According to PET-MAD-S 1.6 (machine-learned potential), monoclinic HfGeSiN4 (space group P2_1/m, No. 11) has a formation energy of -1.00 eV/atom.
As measured, bulk MgGeO3 (Pbca) has an optical gap of 5.68 eV (polycrystal, 295 K, diffuse reflectance). At the DFT-LDA level, the (0001) surface of ilmenite-type MgGeO3 (space group R-3) (4.6 Å film) shows a calculated smallest direct gap of 3.656 eV.
According to r2SCAN+D3(BJ), a freestanding sheet of trigonal WTiNaO4 (space group P3m1, No. 156) (2L) has a calculated band gap of 0.00 eV.
At the DFT (PBEsol) level, the (100) surface of Sr2HfSnO6 (space group I4/m) (5.8 Å film) shows an ionization energy of 5.09 eV.